According to GW (G0W0 from PBE), AlB5N6 (space group P-62m) (+3% uniaxial strain along [1-100]) has a theoretical E_gap of 5.28 eV.

At the HSE06+D3(BJ) level, TiSnBa2O6 (space group Amm2, #38) (ε_[001] = +0.5%, uniaxial) shows a theoretical E_gap of 3.91 eV.

At the HSE06@PBE level, ordered InSe0.5S0.5 (space group R3m, #160) (ε_[0001] = +1.5%, uniaxial) shows a theoretical E_gap of 1.23 eV.

According to optB88-vdW, WHf3Si2 (space group C2, #5) has a theoretical E_gap of 0.00 eV.

According to PBE, Mn6SnGeC2 (space group P4/mmm) has a theoretical E_gap of 0.00 eV.

At the PBEsol level, FeLa2LiO6 (space group R-3, #148) (remark: doubtful: two programs disagree under PBEsol) shows a theoretical E_gap of 0.49 eV.

According to HSE06@PBE, beta-quartz GeO2 (space group P6222) has a theoretical E_gap of 5.13 eV. When GeO2 (rutile, P42/mnm) is measured, the band gap is 4.6 eV (single crystal, spectroscopic ellipsometry).

At the HSE06 level, Mg2Pb (space group Fm-3m) (remark: doubtful: the gap is so narrow that the bands may be crossed or inverted) shows a theoretical E_gap of 0.13 eV.

According to r²SCAN, Ga4Pt (space group Fmmm, #69) has a theoretical E_gap of 0.00 eV.

According to GW (G0W0 from LDA), SrHgPBr (space group Pmm2) (+2% uniaxial strain along [001]) has a theoretical E_gap of 2.11 eV.

According to r2SCAN+D4, NiAs-type BaO (space group P63/mmc) (-2.4% uniaxial strain along [1-100]) has a theoretical E_gap of 2.89 eV. Experimentally, unstrained BaO (rocksalt, Fm-3m) has a band gap of 4.0 eV.

According to HSEsol, WSi3O8 (space group C2) has a theoretical E_gap of 2.73 eV.

At the r²SCAN level, AlNb4Te8 (space group F-43m, #216) shows a theoretical E_gap of 0.00 eV.

According to r2SCAN+rVV10, Zn4PdPtLi2 (space group R-3m, #166) has a theoretical E_gap of 0.00 eV.

At the HSE06@PBE level, CaSrZr2O6 (space group P4/mmm) (at 20 GPa) shows a theoretical E_gap of 5.43 eV.

According to PBEsol, Al4Tb (space group Imma, #74) has a theoretical E_gap of 0.00 eV.

At the rev-vdW-DF2 level, Ti2Si3C3Sn2 (space group R3m, #160) shows a theoretical E_gap of 0.00 eV.

According to GLLB-SC, BaSrHf2O6 (space group P4/mmm) (+2.4% uniaxial strain along [110]) has a theoretical E_gap of 6.64 eV.

At the PBE level, HfSnO2S2 (space group Cmmm) (at 16 GPa) shows a theoretical E_gap of 0.00 eV.

According to LDA, Al4Te2SeS (space group Pm) (+0.5% biaxial strain in the (100) plane) has a theoretical E_gap of 1.35 eV.

According to PBEsol, TaFeSr2O6 (space group P4/mmm, #123) (ε = +1.5% along [100], all other strain components zero) has a theoretical E_gap of 0.00 eV. When TaFeSr2O6 (alloy, Pnma) is measured, the band gap is 2.08 eV (nanostructure, diffuse reflectance).

At the HSE06@PBE level, Al2InGaO6 (space group P-3m1) (+1.6% biaxial strain in the (0001) plane, other dimensions held) shows a theoretical E_gap of 3.77 eV.

At the HSE06@PBE level, ordered Sn0.75Ge0.25O2 (space group R-3, #148) shows a theoretical E_gap of 1.91 eV.

According to HSE03, Sc2InN3 (space group P-3m1) (+2.4% biaxial strain in the (0001) plane) has a theoretical E_gap of 1.99 eV.

At the HSE06@PBE level, GeHfO3 (space group Amm2, #38) shows a theoretical E_gap of 3.55 eV.

At the PBE level, a two-dimensional structure of ordered WS0.5Se1.5 (biaxial strain ε∥ = +0.5%) shows a theoretical E_gap of 0.00 eV.

At the HSE06 level, NaAg3Cl2Br2 (space group R-3m, #166) (P = 1 GPa) shows a theoretical E_gap of 2.63 eV.

According to GW (G0W0 from PBE), SnS (tin monosulfide) (space group Pnma, #62) (ε_[001] = -2%, uniaxial) has a theoretical E_gap of 0.77 eV. When unstrained SnS (alpha-SnS, orthorhombic Pnma) is measured, the band gap is 1.05 eV.

At the HSE06@PBE level, PtSr4O6 (space group R-3c, #167) (ε_[1-100] = +2%, uniaxial) shows a theoretical E_gap of 3.93 eV.

At the LDA level, AuTa3 (space group Pm-3n, #223) (lattice parameters set to V3Au values) shows a theoretical E_gap of 0.00 eV. In experiments on unstrained AuTa3 (A15, Pm-3n), the band gap is 0 eV (a metal, no gap).

At the r²SCAN level, ordered AlP0.375As0.625 (space group Cm, #8) (ordering with Cm symmetry, 50% of pairs unlike) shows a theoretical E_gap of 1.76 eV.

At the LDA level, Bi2Ag3SbS6 (space group P-3m1, #164) shows a theoretical E_gap of 0.00 eV.